Computed values

At the phonons at Γ and the response to a field (r²SCAN+rVV10) level, HgCd₄S₅ in R3m shows an AMSET input static dielectric constant ε0 of 10.9 and an effective PO phonon energy ħω_PO of 28 meV.

At the r²SCANh level, Ag2MgSiTe4 in I-42m shows a ΔEf of -0.38 eV per atom.

According to r²SCAN+rVV10, Cu₂MgSnS₄ in I-42m has a V/N of 20.3 Å³/atom.

According to derived from displacements and Berry phases for the dielectric response (r²SCAN+U), ZrV₂O₆ in Cm has an average polar-mode frequency ⟨ω⟩ of 174 cm⁻¹.

At the Boltzmann equation in r²SCAN level, Mg2GeSiAs4 in I-4 shows a wave-like tunneling fraction of the lattice thermal conductivity at 300 K from the Boltzmann transport equation with r2SCAN of 0.38 %, a r2SCAN Boltzmann-transport lattice thermal conductivity anisotropy (highest/lowest direction) at 300 K of 1.07, a minimum principal component of κph(300 K) from the BTE at the r²SCAN level of 16.69 W/(m K), an average phonon linewidth-to-frequency ratio at 300 K from the Boltzmann transport equation with r2SCAN of 0.59 % and an orientationally averaged κ_lat at 300 K from r2SCAN of 17.1 W/(m K).

According to AMSET without the carriers' screening of phonons (r²SCAN's bands fitted to HSE06's, with spin-orbit coupling), YBi3S6 in P21/m has an AMSET electron drift mobility at T = 900 K of 2 cm²/Vs, a maximum n-type power factor at 900 K (AMSET) of 2.1 μW/(cm K²), a Seebeck coefficient calculated with AMSET at 900 K and an electron concentration of 10¹⁹ cm⁻³ of -429 μV/K, a peak n-type ZT at 900 K with an assumed lattice thermal conductivity of 0.18, an electron mobility μe at 900 K along the second-highest-mobility axis (AMSET) of 3 cm²/Vs and an electron POP scattering rate at 900 K (undoped crystal) of 504.0 per ps.

According to r²SCAN+U, MgVO₃ in Cmcm (remark: without scattering by spins) has an a-axis lattice thermal conductivity κ_lat at 300 K (r2SCAN+U, phonon BTE) of 14.74 W/(m K), a b-axis κL at 300 K from the phonon BTE with r2SCAN+U of 10.12 W/(m K), a r²SCAN+U Boltzmann transport lattice thermal conductivity κ_lat along [001] at 300 K of 14.03 W/(m K), a maximum directional κL at 300 K from the r2SCAN+U phonon Boltzmann transport equation of 14.74 W/(m K) and a κl,avg (300 K, isotopically pure, BTE, r²SCAN+U) of 13.04 W/(m K).

According to Meep, on r²SCAN with the gap of HSE06, rankinite (Ca₃Si₂O₇) has a WGP ER (λ = 193 nm) of 0.1 dB and a transmission of the wire grid at 193 nm of 96 %.

According to r²SCAN+rVV10, BiGeTe₃ in P-31m has a largest longitudinal-mode acousto-optic figure of merit of 9824 10⁻¹⁵ s³/kg, a largest Brillouin scattering figure of merit n⁷p²/ρv of 44278.8 10⁻⁹ m² s/kg, an orientation-averaged dn/dp of 254.22 10⁻³ per GPa and a maximum stress-optic coefficient of 285.89 per TPa.

According to r²SCAN, CaTaB₄ in P6/mmm has an average interband ε2 from 800 to 2500 nm of 12.1, a mean absorption cross section per unit volume of a small sphere in water at wavelengths from 700 to 1350 nm of 4.2 μm² per μm³ and a mean absorption cross section per unit volume of a small sphere in water at wavelengths from 400 to 700 nm of 15.8 μm² per μm³.

At the r²SCAN+rVV10 level, L12 NbAl₃ shows a bulk modulus B of 135 GPa.

At the r²SCAN level, Bi2SiO5 in Cmc21 shows a lattice thermal conductivity along the most conductive direction at 300 K (BTE, r2SCAN) of 3.15 W/(m K).

According to strained cells' levels (r²SCAN, without spin-orbit coupling), Ba₄ZrO₆ in R-3c has a hole deformation potential of 1.7 eV.

At the r²SCAN level, SrNi₅P₂ in C2/m shows a shear modulus of 56 GPa and a Young's modulus (Y) of 146 GPa.

At the r²SCAN+rVV10 level, Ba₅Ta₄O₁₅ in P-3m1 shows a V/N of 14.2 Å³/atom. In the lab, it shows a volume of 14.29 Å³/atom (298 K, diffraction).

At the r²SCAN level, YTa₂Ga₄ in I4/mmm shows a V/N of 17.8 Å³/atom.

According to HSE, AlSiS in R-3m has a magnetic moment of 0.00 μB per atom.

According to r²SCAN+U, LiTiF₅ in C2/c has a density of 2.73 g/cc.

According to r²SCAN+rVV10, the (010) surface of Ti3SnO8 in Cmmm has a γ_surf of 0.95 J/m2.

According to HSE, La₃GaTe₂ in Fddd has a ΔEf of -1.45 eV per atom.

At the r²SCAN level, NaSc2S3 in P63/mmc shows an energy width ΔE of the transparent range above the lowest plasmon resonance of 0.99 eV, a bandwidth of hyperbolic dispersion of 0.77 eV, a chroma √(a*² + b*²) of 23, a lightness in CIE L*a*b* colour space of 39, a CIE a* of 5 and a b* of -23.

At the r²SCAN+U level, CuV₄O₁₁ in Cm shows a V/N of 11.5 Å³/atom.

According to r²SCAN, double perovskite Ba₂ScNbO₆ has a ΔEf of -3.42 eV per atom.

At the HSE level, Y₃ScO₆ in Ia-3 shows a κL along a at 300 K (HSE06, BTE) of 8.34 W/(m K), a HSE06-BTE κl ∥ b at 300 K of 8.34 W/(m K), a HSE06 lattice thermal conductivity κ_lat in the c direction at 300 K from the phonon Boltzmann equation of 8.34 W/(m K), a phonon mean-free-path at a normalised accumulated thermal conductivity of 0.5 at 300 K (Peierls–Boltzmann equation, HSE06) of 67.8 nm, an isotropic average of κl at 300 K in the absence of isotopic disorder (HSE06 Boltzmann transport calculation) of 8.35 W/(m K) and a τ_4ph⁻¹/τ_tot⁻¹ for heat-carrying phonons at T = 300 K (HSE06, Boltzmann equation) of 2.0 %.